| Formula | Symmetry | System | Functional | Remark | Result | measured |
|---|---|---|---|---|---|---|
| monoclinic cadmium aluminum oxide CdAl₄O₇ | C2/c, no. 15 | - | r2SCAN | - | density 3.78 g/cm³; energy above competing phases 20 meV/atom; cohesive energy 5.89 eV/atom | - |
| monoclinic calcium lanthanum oxide Ca₃LaO₄ | C2/m, no. 12 | - | r2SCAN | - | shear modulus 71 GPa; Young's modulus 177 GPa | - |
| tetragonal Li₂SrGeTe₄ | I4̄2m, no. 121 | - | r2SCAN+rVV10 | - | bulk modulus 30 GPa | - |
| Er3Rh7P4 | C2/m | (111) surface | r2SCAN | - | surface energy 1.65 J/m2 | - |
| dolomite-type SrMg(CO₃)₂ | - | - | r2SCAN+rVV10 | - | formation energy -2.37 eV/atom | - |
| L12 TiCo₃ | Pm3̄m, no. 221 | - | PBEsol | - | bulk modulus 236 GPa | - |
| hexagonal magnesium gallium germanide Mg₆GaGe₂ | P6̄2m, no. 189 | - | r2SCAN | - | net magnetic moment 0.00 μB/atom | - |
| ilmenite LiNbO₃ | - | - | r2SCAN, harmonic | - | lowest optical phonon at Γ (negative if imaginary) by r2SCAN 174 cm⁻¹; highest phonon at Γ without the LO shift by r2SCAN 789 cm⁻¹; lowest phonon among the waves that double the cell (negative if imaginary) by r2SCAN 53 cm⁻¹; most imaginary phonon (negative, or 0 if there is none) by r2SCAN 0 cm⁻¹; top of the phonon spectrum by r2SCAN 824 cm⁻¹; mean phonon frequency by r2SCAN 369 cm⁻¹ | highest zone-centre phonon = 738 cm⁻¹ (powder, Raman scattering) |
| Mg16TiSn15O48 | R3 | - | r2SCANh | - | formation energy -2.37 eV/atom | - |
| tetragonal CaIr₄Zn₈ intermetallic | I4/mmm, no. 139 | - | r2SCAN | - | volume 15.7 Å³/atom | - |
| hexagonal lithium barium iridium oxide LiBa₃Ir₂O₉ | P6₃/mmc, no. 194 | neutral vacant O site (VO) | PBEsol | - | change of the net moment by a vacancy 1.12 μB | - |
| Ti3Tc | Immm | - | r2SCAN | - | bulk modulus 148 GPa | - |
| monoclinic SrMg₃Ga₂ intermetallic | C2/m, no. 12 | (5 1 2̄) surface plane | r2SCAN | - | work function 3.61 eV | - |
| tetragonal Hf₃Co₂Au₃ intermetallic | P4/mmm, no. 123 | - | r2SCAN | - | net magnetic moment 0.27 μB/atom | - |
| (1 3 2) orthorhombic indium aluminum nitride In₂AlN₃ surface | Imm2, no. 44 | - | r2SCAN+rVV10 | - | surface energy 1.97 J/m2 | - |
| YTi2Fe9 | R-3m | (0001) surface | r2SCAN | - | adsorption energy of O by r2SCAN -1.90 eV; adsorption energy of N by r2SCAN -1.59 eV; adsorption energy of N less that of O by r2SCAN 0.305 eV | - |
| monoclinic sodium bismuth selenide NaBi₃Se₅ | C2/m, no. 12 | - | the study of doping limits (r2SCAN+rVV10, against HSE06's band edges) | - | p-type doping limit above the valence-band top 0.71 eV; n-type doping limit below the conduction-band bottom 0.10 eV | - |
| hexagonal Fe₃Zn₄ intermetallic | P6₃/m, no. 176 | - | r2SCAN | - | net magnetic moment 1.11 μB/atom | - |
| Hf2TaB6 | P6/mmm | - | r2SCAN | - | volume 9.6 Å³/atom | - |
| tetragonal Sr₃ZnON₂ | P4/mmm, no. 123 | La dopant on a Sr site (LaSr) | the study of a defect in HSE06 (with r2SCAN+rVV10's lattice and size correction) | - | defect's deepest level by HSE06, from the nearer band edge 0.32 eV; dopant donor level below the conduction-band bottom, by HSE06 0.32 eV | - |
| defect chalcopyrite ZnGa2S4 | I-4 | (100) surface | HSE06, as a correction to r2SCAN+rVV10 | about 0.6 eV less on a face of like energy | ionisation energy by HSE06 7.79 eV; electron affinity by HSE06 4.20 eV | - |
| cubic IrPt₈Ga₇Sn₈ intermetallic | F4̄3m, no. 216 | - | r2SCAN | - | density 11.10 g/cm³; energy above competing phases 90 meV/atom; cohesive energy 4.58 eV/atom; states at Fermi level 0.42 per eV per atom | - |
| rhombohedral zinc indium gallium oxide Zn₃InGaO₆ | R3m, no. 160 | - | r2SCAN | - | density 6.13 g/cm³; energy above competing phases 14 meV/atom; cohesive energy 4.22 eV/atom | - |
| rhombohedral Y₃Pd₄ intermetallic | R3̄, no. 148 | (32̄1̄2) surface plane | r2SCAN | - | work function 3.44 eV | - |
| Hf2Pd2Au | Cmcm | - | r2SCAN | - | net magnetic moment 0.00 μB/atom | - |
| Ta2Co | I4/mcm | - | r2SCAN | - | net magnetic moment 0.00 μB/atom | - |
| (1 0 1) monoclinic GeC₆P₂H₁₈Cl₄ surface | P2₁/c, no. 14 | - | r2SCAN+rVV10 | - | surface energy 0.15 J/m2 | - |
| Lu2WO6 | P2/c | (102) surface | r2SCAN | - | surface energy 1.22 J/m2 | - |
| monoclinic NbAg₈Ge₇Si₈P₂₄ | Cm, no. 8 | - | r2SCAN | - | bulk modulus 86 GPa | - |
| orthorhombic scandium carbide Sc₄C₅ | Pbam, no. 55 | - | r2SCAN | - | net magnetic moment 0.00 μB/atom | - |
| trigonal GeSiTe₃ | P3̄1m, no. 162 | - | r2SCAN+rVV10 | - | volume 29.0 Å³/atom | - |
| tetragonal thorium palladium silicide ThPd₂Si₂ | I4/mmm, no. 139 | - | r2SCAN | - | bulk modulus 155 GPa | - |